First-principles data

1. WCrAl (space group P3m1): DFT (r2SCAN) volume 14.3 Å³/atom
2. TaCu$_3$Po$_2$Se$_2$ (space group Cmm2): r²SCAN+rVV10 mean electron effective mass 0.92 m_e
3. Mn$_2$Fe$_3$Sn(PO$_4$)$_6$ (space group P1): hybrid DFT (HSE06) theoretical least direct gap 0.69 eV
4. SrPd$_3$Ag$_9$ (space group C2/m): DFT (r2SCAN) formation energy -0.16 eV/atom
5. RbTl$_2$ScBr$_6$ (space group R$\bar{3}$): r²SCAN+rVV10 energy above hull 45 meV/atom, cohesive energy 3.41 eV/atom, density 4.73 g/cm³, formation energy with spin-orbit coupling -1.511 eV/atom
6. BaZnOSe (space group Cmcm): DFT (r2SCAN) quadrupole coupling size (Zn) 4.27 MHz, highest NQR line (Zn) 1.14 MHz, field gradient Vzz (O) 7.10 ×10²¹ V/m², field gradient's asymmetry (O) 0.04, quadrupole coupling size (O) 4.40 MHz, highest NQR line (O) 1.32 MHz
7. Ba$_2$SrGa$_2$As$_4$ (space group C2/m): r²SCAN+rVV10 mean Bader charge (Ba) 1.33 e, mean Bader charge (Sr) 1.40 e, mean Bader charge (Ga) 0.59 e, mean Bader charge (As) -1.31 e
8. Zr$_2$BiAs (space group P6$_3$/mmc): DFT (r2SCAN) shear modulus 59.7 GPa, Young's modulus 151 GPa, Poisson ratio 0.26, density 8.37 g/cm³, hydrostatic bulk modulus 106 GPa, universal anisotropy index 0.89
9. ordered Mg$_{1.5}$Zn$_{0.5}$Ag (space group P4/mmm): DFT (r2SCAN) reflectance (450 nm) 85 %, reflectance (550 nm) 84 %, reflectance (633 nm) 83 %, reflectance (650 nm) 83 %
10. KAuBr$_4$ (space group P2$_1$/c): r²SCAN+rVV10 formation energy -0.83 eV/atom; vs measured: formation enthalpy -486.1 kJ/mol (isoperibol solution calorimetry)
11. Ti6MoRu (space group I4/mmm): DFT (r2SCAN) mean interband ε2 from 800 to 2500 nm 43
12. SrAgAl$_2$ (space group Cmcm): DFT (r2SCAN) states at the Fermi level per eV per atom of its element (Sr 4d) 0.48, states at the Fermi level per eV per atom of its element (Ag 4d) 0.052, states at the Fermi level per eV per atom of its element (Al 3p) 0.38
13. LaNiAl (space group C2/m): DFT (r2SCAN) elastic constant (C46) 6.1 GPa
14. Rb$_2$KRhF$_6$ (space group Fm$\bar{3}$m): r²SCAN + SOC valence split off energy 0.24 eV, valence spin splitting 0.00 meV, valence spin splitting coefficient α 0.00 eV Å, conduction spin splitting 0.00 meV, conduction spin splitting coefficient α 0.00 eV Å
15. TiMoAs (space group P$\bar{6}$2m): DFT (r2SCAN) unscreened plasma energy of free electrons 2.31 eV, least unscreened plasma energy over polarisations 1.81 eV, lowest plasmon 21.49 eV, sunlight absorbed by an opaque piece 43 %, daylight through a 10 nm film 14 %, width of hyperbolic range 0.00 eV
16. La$_6$CoPtIn$_2$ (space group P$\bar{1}$): DFT (r2SCAN) net magnetic moment 0.00 μB/atom
17. YCoP (space group P$\bar{6}$m2): DFT (r2SCAN) formation energy -1.07 eV/atom
18. Sr$_2$PN$_3$ (space group Cmcm): DFT (r2SCAN) elastic constant (C44) 90.8 GPa, elastic constant (C55) 60.1 GPa, elastic constant (C66) 33.5 GPa
19. PtCuZn (space group Imm2): DFT (r2SCAN) formation energy -0.36 eV/atom
20. SrPd$_3$Si (space group P4/nmm): DFT (r2SCAN) volume 18.9 Å³/atom
21. NbPdSi (space group P2$_1$/m): DFT (r2SCAN) interband ε2 (3 eV) 16, interband ε2 (5 eV) 9.5
22. AgTiPS5 (space group P-1): r²SCAN+rVV10 mean electron effective mass 2.40 m_e
23. Y$_3$Ag$_3$Ge$_2$Si (space group P$\bar{6}$2m): DFT (r2SCAN) nearest neighbours (Ag–Si) 2.72 Å, nearest neighbours (Ag–Ge) 2.74 Å, nearest neighbours (Y–Si) 2.96 Å
24. SrAg$_2$Zn (space group Pnma): DFT (r2SCAN) electrons per atom (filled shells, Ag 4d) 9.9, band centre from the Fermi level (filled shells, Ag 4d) -4.99 eV, electrons per atom (filled shells, Zn 3d) 10, band centre from the Fermi level (filled shells, Zn 3d) -7.51 eV